## Cu2MgSiSe4 (space group Pmn21)
r2SCAN+rVV10 results
V/N: 21.7 Å³/atom
measured: volume 21.98 Å³/atom (293 K, diffraction)

## Ga7N8Sc (space group Cm, monoclinic)
DFT (r2SCAN) results
V/N: 11.7 Å³/atom

## rock-salt BaTe (space group Fm-3m)
r2SCANh results
V/N: 44.0 Å³/atom
measured: volume 42.62 Å³/atom (diffraction)

## FeLaRhSi2 (space group P4/nmm, tetragonal), spin-unpolarized
DFT (r2SCAN) results
V/N: 17.0 Å³/atom

## Hf3N3Zr (space group I-43m, cubic)
DFT (r2SCAN) results
V/N: 13.4 Å³/atom

## Ge2Y3 (space group P4/mbm, tetragonal)
optB86b-vdW results
V/N: 24.0 Å³/atom

## Mn4Na3Te6 (space group C2/m, monoclinic)
DFT (r2SCAN) results
V/N: 30.3 Å³/atom

## BaO5Y2Zn (space group Pnma, orthorhombic)
hybrid DFT (HSE06) results
V/N: 13.8 Å³/atom
measured: volume 13.81 Å³/atom (diffraction)

## CaCu2Si (space group P21/c, monoclinic)
DFT (r2SCAN) results
V/N: 16.6 Å³/atom

## wurtzite-derived beryllium silicon nitride
hybrid DFT (HSE06) results
V/N: 8.3 Å³/atom
measured: volume 8.36 Å³/atom (diffraction)

## Al3CuP2Te2 (space group P-4m2, tetragonal)
DFT (r2SCAN) results
V/N: 23.7 Å³/atom

## EuH6IrK (space group F-43m, cubic)
DFT (r2SCAN) results
V/N: 12.6 Å³/atom

## MnO5Ra2Ti (space group Ima2, orthorhombic)
r2SCAN+U results
V/N: 15.7 Å³/atom

## Br2HTb (space group P63/mmc, hexagonal)
DFT (r2SCAN) results
V/N: 23.3 Å³/atom

## forsterite (Mg2SiO4) (space group Pnma)
DFT (r2SCAN) results
V/N: 10.3 Å³/atom
measured: volume 10.34 Å³/atom (diffraction)

## Ca2NiO6Te (space group P21/c, monoclinic)
r2SCAN+U results
V/N: 11.6 Å³/atom